DFT results

TaNb4 intermetallic (space group #2) by DFT (r2SCAN) -> average DOS within approximately ±0.4 eV of the Fermi level 1.361 states/eV per atom, maximum zone-centre vibrational frequency of the computational cell 190.9 cm^-1
Ga6N2P2SbAs (space group #1) by DFT-PBEsol -> average DOS within approximately ±0.4 eV of the Fermi level 0.077 states/eV per atom, Voigt–Reuss–Hill shear modulus 51.14 GPa, Young's modulus E in the Hill approximation 129.1 GPa, ν_VRH 0.262, hardness (Vickers, empirical estimate) 7.722 GPa, v_L (polycrystal) 5.445 km s⁻¹
NbF4 (space group I4/mmm) by MS0 -> average DOS within approximately ±0.4 eV of the Fermi level 0.337 states/eV per atom
CuBi2CrO6 (space group C2/m) by DFT-PBEsol -> average DOS within approximately ±0.4 eV of the Fermi level 0.361 states/eV per atom, spin polarisation in the vicinity of the Fermi level 74.53 %, largest on-site spin moment 1.596 μ_B
WC-type NbN (space group P-6m2) by DFT (r2SCAN) -> average DOS within approximately ±0.4 eV of the Fermi level 0.126 states/eV per atom
Ta4AlGe (tantalum aluminum germanide) (space group #97) by DFT-PBEsol -> average DOS within approximately ±0.4 eV of the Fermi level 0.620 states/eV per atom, maximum zone-centre vibrational frequency of the computational cell 427.4 cm^-1
C2H3HgClN (space group #11) by r²SCAN+D3(BJ) -> average DOS within approximately ±0.4 eV of the Fermi level 0.095 states/eV per atom
spinel MgV2O4, uniaxial strain ε = -1.6% along [001] by rev-vdW-DF2+U (remark: not the ground state) -> average DOS within approximately ±0.4 eV of the Fermi level 0.438 states/eV per atom, spin polarisation in the vicinity of the Fermi level 100 %, largest on-site spin moment 1.894 μ_B [experiment: MgV2O4 (Fd-3m): ordered moment = 0.47 μB (for V, the component along c, at a low temperature, by neutron diffraction, on a single crystal)]
ScRuCo2C (scandium ruthenium cobalt carbide) (space group #123) by DFT-PBEsol -> average DOS within approximately ±0.4 eV of the Fermi level 0.549 states/eV per atom, spin polarisation in the vicinity of the Fermi level -22.88 %, largest on-site spin moment 0.513 μ_B
TaNbPt2Au8 intermetallic (space group #12) by DFT-PBEsol -> average DOS within approximately ±0.4 eV of the Fermi level 0.694 states/eV per atom
Cd3Sn3BiAs2Sb3 (space group Cm) by GAM -> average DOS within approximately ±0.4 eV of the Fermi level 0.239 states/eV per atom, ΔH_mix relative to CdSnAsSb (R3m) and CdSnBiSb (R3m) 2.097 meV/atom
NiSbAs (space group P21/c), on the lattice of IrSbAs by optB88-vdW -> average DOS within approximately ±0.4 eV of the Fermi level 0.521 states/eV per atom
GeSi9C2 (space group #25), +2.4% [100] uniaxial strain, lateral dimensions fixed by revTPSS -> average DOS within approximately ±0.4 eV of the Fermi level 0.058 states/eV per atom
CrRu2Sn intermetallic (space group #166) by DFT (r2SCAN) -> average DOS within approximately ±0.4 eV of the Fermi level 0.339 states/eV per atom, largest on-site spin moment 2.633 μ_B
Cu10InSn intermetallic (space group #12), -2.4% equibiaxial strain in (010) by DFT (r2SCAN) (remark: doubtful) -> average DOS within approximately ±0.4 eV of the Fermi level 0.262 states/eV per atom
TiMoGeC3 (space group #156), +1.6% equibiaxial strain in (0001) by OFR2 -> average DOS within approximately ±0.4 eV of the Fermi level 0.199 states/eV per atom
La4Y4BiSb3 (lanthanum yttrium bismuth antimonide) (space group #107) by hybrid DFT (HSE06) -> average DOS within approximately ±0.4 eV of the Fermi level 0.656 states/eV per atom, ΔH_mix relative to LaYBi (P4/nmm) and LaYSb (P4/nmm) 1.184 meV/atom
Zr2Ti2Se7S (space group Cm) by rVV10 -> average DOS within approximately ±0.4 eV of the Fermi level 0.282 states/eV per atom, maximum zone-centre vibrational frequency of the computational cell 299.4 cm^-1
Al3Si2N3O4 (space group I-4m2) by r²SCAN+D3(BJ)-ATM -> average DOS within approximately ±0.4 eV of the Fermi level 0.128 states/eV per atom
Mo2IrRh intermetallic (space group #123) by DFT (LDA) -> average DOS within approximately ±0.4 eV of the Fermi level 0.640 states/eV per atom
TiAg intermetallic (space group #187), 3:3 superlattice by hybrid DFT (HSE06) -> average DOS within approximately ±0.4 eV of the Fermi level 0.528 states/eV per atom
HfSnTe3S (space group #2) by HSE06+D3(BJ) -> average DOS within approximately ±0.4 eV of the Fermi level 0.290 states/eV per atom
Fe2As2O7 (space group #12) by DFT-PBEsol -> average DOS within approximately ±0.4 eV of the Fermi level 0.489 states/eV per atom, spin polarisation in the vicinity of the Fermi level -96.53 %, Voigt–Reuss–Hill shear modulus 34.72 GPa, Young's modulus E in the Hill approximation 95.86 GPa, largest on-site spin moment 3.529 μ_B, ν_VRH 0.380
Cr3Pd2 intermetallic (space group #69) by hybrid DFT (HSE06) -> average DOS within approximately ±0.4 eV of the Fermi level 0.713 states/eV per atom